DFT results

Li2AuH2 (space group I4/mmm, #139) by DFT (r2SCAN) -> calculated band-gap energy 0.00 eV
MoO3·2H2O (space group C2/m, #12) by hybrid DFT (HSE06) -> calculated band-gap energy 4.78 eV
ScCuSn (space group P63mc, #186) by hybrid DFT (HSE06) -> calculated band-gap energy 0.00 eV
ilmenite-type NaNbO3 (space group R-3) by hybrid DFT (HSE06) -> calculated band-gap energy 5.66 eV; vs expt.: NaNbO3 (Pbcm): band gap = 3.26 eV
TiPtZn2 (space group F-43m) by r2SCAN+rVV10 -> calculated band-gap energy 0.00 eV
spinel beryllium phosphorus nitride by hybrid DFT (HSE06) -> calculated band-gap energy 5.14 eV
SnClF (space group P4/nmm) by hybrid DFT (HSE06) -> calculated band-gap energy 3.25 eV
Na2AuBi (space group Cmcm, #63) by hybrid DFT (HSE06) -> calculated band-gap energy 0.65 eV
SmN (space group Fm-3m) by DFT (r2SCAN) (remark: 4f levels left out) -> calculated band-gap energy 0.21 eV; vs expt.: SmN (Fm-3m): optical gap = 1.3 eV (give or take 0.1, at an unstated temperature, by optical reflection and transmission, on a polycrystalline film)
ZnSi2As2 (space group I41/amd) by hybrid DFT (HSE06) -> calculated band-gap energy 0.27 eV
Ca2AgPCl2 (space group P63/mmc) by hybrid DFT (HSE06) -> calculated band-gap energy 1.70 eV
Sr2LaBiO6 (space group P21/c) by DFT (r2SCAN) -> calculated band-gap energy 2.51 eV
BaCaNCl (space group R-3m, #166), no spin by r2SCAN+rVV10 -> calculated band-gap energy 1.00 eV
Sn3SeS2 (space group P31, #144) by hybrid DFT (HSE06) -> calculated band-gap energy 0.37 eV
Na2ScIO6 (space group R-3, #148) by G0W0 with spin-orbit coupling -> calculated band-gap energy 5.19 eV
LiH3As2O7 (space group C2/m, #12) by hybrid DFT (HSE06) -> calculated band-gap energy 5.73 eV